According to PBE+D3(BJ), the (11-20) surface of wurtzite GaAs (space group P63mc) (6.1 Å film) has an ionization potential of 5.32 eV. Experimentally, GaAs (F-43m) has an ionisation energy of 5.4 eV. At the GGA-PBE level, a sheet of HfSe2 shows an ionization potential of 5.44 eV. According to r²SCAN, the (11-20) surface plane of ordered K₀.₅Na₀.₅I (space group R-3m) (d_slab = 4.7 Å) has an ionization potential of 5.91 eV. According to HSE06@PBE, the (001) surface plane of ZrHfSr₂O₆ (space group P2₁/c) (d_slab = 8.8 Å) has an ionization potential of 6.97 eV. According to GGA-PBE, the (110) surface of chalcopyrite CuGaSe2 (space group I-42d) (7.9 Å film) has an ionization potential of 5.12 eV. At the DFT-LDA level, a nanosheet of MoWS₂Se₂ (space group Cm) (number of layers: 3) (remark: doubtful) shows an ionization potential of 5.19 eV. According to r2SCAN+D3(BJ), a nanosheet of GeSSe (space group P3m1) (1 ML) (remark: doubtful) has an ionization potential of 6.28 eV. According to GGA-PBEsol, the (010) surface plane of HfGeO₄ (space group Cmmm) (d_slab = 13.4 Å) has an ionization potential of 7.45 eV. According to GGA-PBE, the (100) surface plane of Cs₂S₃ (space group Cmc2₁) (d_slab = 7.8 Å) has an ionization potential of 4.14 eV. According to r²SCAN, the (100) surface plane of Cd₄MgSe₂Te₃ (space group I-4m2) (d_slab = 6.7 Å) has an ionization potential of 5.44 eV. At the PW91 level, a sheet of ZrSnS4 (space group P2/m) (1 layer) shows an ionization potential of 6.53 eV. At the rev-vdW-DF2 level, a nanosheet of ordered W₀.₅Mo₀.₅S₂ (space group Pmmn) (number of layers: 2) shows an ionization potential of 5.64 eV. According to revPBE, the (11-20) surface plane of ordered PbS₀.₅Se₀.₅ (space group R-3m) (d_slab = 4.2 Å) has an ionization potential of 4.68 eV. At the HSE06@PBE level, the (10-10) surface plane of wurtzite ZnS (d_slab = 9.8 Å) shows an ionization potential of 6.77 eV. Experimentally, ZnS (phase not stated) has an ionisation energy of 7.6 eV. According to PBE+D4, the (100) surface plane of SiO₂ (space group Pna2₁) (d_slab = 10.2 Å) has an ionization potential of 6.97 eV. When SiO2 (amorphous) is measured, the ionisation energy is 9.4 eV. At the PBE+D3 level, the (11-20) surface plane of delafossite InCuO₂ (d_slab = 5.0 Å) shows an ionization potential of 4.67 eV. According to GGA-PBEsol, the (11-20) surface plane of InAuTe₂ (space group P3m1) (d_slab = 4.5 Å) has an ionization potential of 5.32 eV. According to GGA-PBE, the (010) surface plane of TiZrN₂O (space group Cc) (d_slab = 5.4 Å) has an ionization potential of 5.70 eV. According to GGA-PBE, the (11-20) surface plane of ordered Sn₀.₂₅Si₀.₂₅Ge₀.₅ (space group P3m1) (d_slab = 8.3 Å, hydrogen termination) has an ionization potential of 4.69 eV. At the GGA-PBEsol level, the (11-20) surface plane of VGaC₂ (space group P6₃mc) (d_slab = 4.9 Å) shows an ionization potential of 4.54 eV. According to revPBE, a nanosheet of 3R-MoS₂ (space group R3m) (1 ML) has an ionization potential of 5.82 eV. Experiment gives MoS2 (2H monolayer, P63/mmc) an ionisation energy of 6.02 eV (monolayer, UPS). According to DFT-LDA, the (111) surface plane of cubic Ag₂O (d_slab = 5.4 Å) has an ionization potential of 5.80 eV. According to r²SCAN, the (11-20) surface of Li5NCl2 (space group R-3m) (9.0 Å film) has an ionization potential of 3.59 eV. According to DFT-LDA, the (10-10) surface plane of In₆PN₅ (space group P31m) (d_slab = 5.5 Å) has an ionization potential of 5.47 eV. According to GGA-PBEsol, the (001) surface of Pb2P2S7 (space group C2) (14.6 Å film) has an ionization potential of 5.85 eV. At the r²SCAN level, the (100) surface plane of tetragonal CdCu₂GeSe₄ (d_slab = 14.3 Å) shows an ionization potential of 5.82 eV. According to HSE06@PBE, a sheet of ZrSe2 has an ionization potential of 6.07 eV. At the r²SCAN level, the (110) surface plane of ThBaTe₄ (space group C2/m) (d_slab = 11.4 Å) shows an ionization potential of 5.08 eV. According to HSE06@PBE, a nanosheet of BN (space group P-6m2) (1 ML) has an ionization potential of 6.65 eV. According to PBEsol+D3(BJ), the (100) surface plane of ordered Ge₀.₅Si₀.₅O₂ (space group Cmmm) (d_slab = 12.3 Å) has an ionization potential of 8.03 eV. At the HSE level, a (10-10) slab of CdSe (roughly 8 angstroms thick) shows an ionization potential of 6.28 eV. At the PBEsol+D3(BJ) level, the (11-20) surface plane of BiAgS₂ (space group R-3m) (d_slab = 4.1 Å) shows an ionization potential of 5.36 eV.